Simulation summary

Er2(C2O4)(HPO3)2·4H2O (P-1) | DFT-r2SCAN | V/N: 10.1 A^3/atom [measured: volume 10.39 Å³/atom (293 K, diffraction)]
YPtP (P-6m2) | DFT-r2SCAN | V/N: 19.0 A^3/atom
cubic scandium rhodium antimonide (ScRhSb) (F-43m, no. 216) | DFT-r2SCAN | V/N: 20.7 A^3/atom
rhombohedral Nb2WO12Se2 (R-3, no. 148), spin-unpolarized | HSE06+D3 | V/N: 14.2 A^3/atom
La3Ni4Si4 (I4/mmm) | r²SCAN+rVV10 | V/N: 18.1 A^3/atom
K3RhF6 (P21/c) | DFT-r2SCAN | V/N: 16.7 A^3/atom
rhombohedral strontium tin sulfide (SrSn3S4) (R3, no. 146) | DFT-r2SCAN | V/N: 27.3 A^3/atom
TlAsO2 (C2/c) | r²SCAN+rVV10 | V/N: 18.6 A^3/atom
rhombohedral rhodium(III) fluoride (RhF3) (R-3c, no. 167) | DFT-r2SCAN | V/N: 11.7 A^3/atom [measured: volume 11.64 Å³/atom (diffraction)]
orthorhombic nickel bismuth antimonide (Ni4Bi3Sb) (Pmm2, no. 25) | DFT-r2SCAN | V/N: 18.7 A^3/atom
trigonal intermetallic NaLa (P-3m1, no. 164) | DFT-r2SCAN | V/N: 37.3 A^3/atom
cubic intermetallic UZrCo2 (Fm-3m, no. 225) | DFT-r2SCAN | V/N: 17.6 A^3/atom
CmNiSi3 (I4mm) | DFT-r2SCAN | V/N: 15.9 A^3/atom
cubic intermetallic Li2MgIr (F-43m, no. 216) | DFT-r2SCAN | V/N: 14.6 A^3/atom
rhombohedral thallium calcium bismuth oxide (TlCa2BiO6) (R3, no. 146) | DFT-r2SCAN | V/N: 14.4 A^3/atom
Ac3SbSe3 (C2) | r²SCAN+rVV10 | V/N: 31.0 A^3/atom
Ni2ZrAl (P63/mmc), no spin | DFT-r2SCAN | V/N: 14.4 A^3/atom
2H-copper scandium oxide | DFT-PBEsol | V/N: 12.5 A^3/atom [measured: volume 12.78 Å³/atom (200 K, diffraction)]
hexagonal Rb2B4N4S (P63/mmc, no. 194) | DFT-r2SCAN | V/N: 18.8 A^3/atom
monoclinic dialuminum trisulfide (Al2S3) (Cc, no. 9) | HSE06+D3 | V/N: 20.6 A^3/atom
orthorhombic intermetallic YIrGa (Pnma, no. 62) | DFT-r2SCAN | V/N: 18.9 A^3/atom
rhombohedral Ir3Te6Se2 (R-3, no. 148) | DFT-r2SCAN | V/N: 23.5 A^3/atom
rhombohedral intermetallic LaY2Ni9 (R-3m, no. 166) | DFT-r2SCAN | V/N: 14.4 A^3/atom
rhombohedral cesium metaniobate (CsNbO3) (R-3, no. 148) | r²SCAN+rVV10 | V/N: 17.4 A^3/atom [measured: CsNbO3 (P21/c): volume 18.67 Å³/atom (diffraction)]